First-principles data

Calculations on TiTaCu2 in Pmmm with PET-OMat-S (machine-learned potential) yield a cell volume per atom of 14.7 Å³/atom. With PET-OMAD-S (machine-learned potential), we obtain for rhombohedral KNbO<sub>3</sub> in R3m a bulk modulus B<sub>0</sub> of 123 GPa. As measured, KNbO3 (orthorhombic, Amm2) has a bulk modulus of 143 GPa (300 K, isothermal, Murnaghan fit up to 12 GPa, X-ray diffraction under pressure). With GGA-PBEsol, we obtain for cubic K<sub>2</sub>SiF<sub>6</sub> a wavenumber of the lowest-lying optical phonon at the Brillouin zone centre (negative if imaginary) of 45.63 cm⁻¹. Calculations on Zr<sub>2</sub>HfCN<sub>2</sub> in P-3m1 with r2SCAN meta-GGA yield a D(E) averaged from about 0.2 eV below to about 0.2 eV above E<sub>F</sub> of 0.270 states/eV per atom, an isotropically averaged Drude plasma energy of 6.436 eV, a free-carrier plasma energy in the ab plane of 6.786 eV, a free-carrier plasma energy in the c direction of 5.672 eV, a bulk resistivity × MFP, directional mean of 10.17 10⁻¹⁶ Ω m² and an ab-plane ρ × λ of 9.237 10⁻¹⁶ Ω m². Calculations on luzonite (Cu<sub>3</sub>AsS<sub>4</sub>) with PET-MAD-S 1.6 (machine-learned potential) yield a bulk modulus B<sub>0</sub> of 80 GPa. With r2SCAN meta-GGA, we obtain for Cu in Fm-3m (+0.8% biaxial strain in the (001) plane) a cell volume per atom of 11.5 Å³/atom. In the lab, unstrained Cu (Fm-3m) shows a volume of 11.83 Å³/atom (diffraction). Calculations on Ni3CdN in Pm-3m with GGA-PBEsol yield a D(E) averaged from about 0.2 eV below to about 0.2 eV above E<sub>F</sub> of 0.643 states/eV per atom, an isotropically averaged Drude plasma energy of 3.399 eV and a bulk resistivity × MFP, directional mean of 13.87 10⁻¹⁶ Ω m². Calculations on Mg2Si in Fm-3m (-2.25% uniaxial strain along [110], other dimensions held) with GGA-PBE yield an E(ε) − E(0) of 4.188 meV/atom and a stress along the uniaxial loading direction (positive for tension) of -2.753 GPa.